Q: What does WC give for ZnGeN₂ (space group I4̄2d, #122)?
A: The theoretical bandgap is 1.64 eV.
In the lab, ZnGeN2 (beta-NaFeO2-type orthorhombic, Pna21) shows a band gap of 3.4 eV (powder, UV-vis diffuse reflectance).

Q: What does DFT (LDA) give for ordered CdIn₀.₅Ga₁.₅O₄ (space group R3̄m, #166)?
A: The theoretical bandgap is 1.31 eV.

Task: estimate the DFT-HSE06 result for Ba₂MgSb₂ (space group Cmc2₁, #36).
Answer: theoretical bandgap 1.24 eV

Task: estimate the DFT-HSE06 result for ordered Ba₀.₅Sr₀.₅Pb₂As₂ (space group P2/m, #10) (remark: doubtful: the gap is so narrow that the bands may be crossed or inverted).
Answer: theoretical bandgap 0.13 eV

Q: What does vdW-DF-C09 give for InSbO₃ (space group R3m, #160)?
A: The theoretical bandgap is 2.42 eV.

Task: estimate the DD-r2SCANH result for ScYAlN₃ (space group P3̄m1, #164).
Answer: theoretical bandgap 1.41 eV

Q: What does HSE12s give for Sc₆AlN₇ (space group Immm, #71) (under biaxial strain of -0.8% in the (001) plane)?
A: The theoretical bandgap is 1.26 eV.

Task: estimate the DFT-HSE06 result for MgNdPtGe₂ (space group I4̄m2, #119).
Answer: theoretical bandgap 0.00 eV

Q: What does HISS+SOC give for Ag3AuAl4 (space group P4/mmm)?
A: The theoretical bandgap is 0.00 eV.

Task: estimate the DD-r2SCANH result for 2H-ScCuO₂ (uniaxially strained by -2% along [0001]).
Answer: theoretical bandgap 4.08 eV
In the lab, unstrained ScCuO2 (phase not stated) shows an optical gap of 3.3 eV.

Task: estimate the MS0 result for BaSrZnN2 (space group I4mm).
Answer: theoretical bandgap 1.01 eV

Q: What does WC give for RbLiTlSb (space group R3m)?
A: The theoretical bandgap is 0.32 eV.

Task: estimate the M06-SX result for GaAl₂P₂As (space group P3m1, #156) (under biaxial strain of +2.25% in the (0001) plane).
Answer: theoretical bandgap 2.07 eV

Q: What does DFT-HSE06 give for PdCu₄ (space group I4/m, #87) (uniaxially strained by +2.25% along [001])?
A: The theoretical bandgap is 0.00 eV.

Q: What does HISS give for Ba₂CaMoO₆ (space group C2/m, #12)?
A: The theoretical bandgap is 4.32 eV.

Q: What does WC give for KBrI₂ (space group P6₃/mmc, #194)?
A: The theoretical bandgap is 1.57 eV.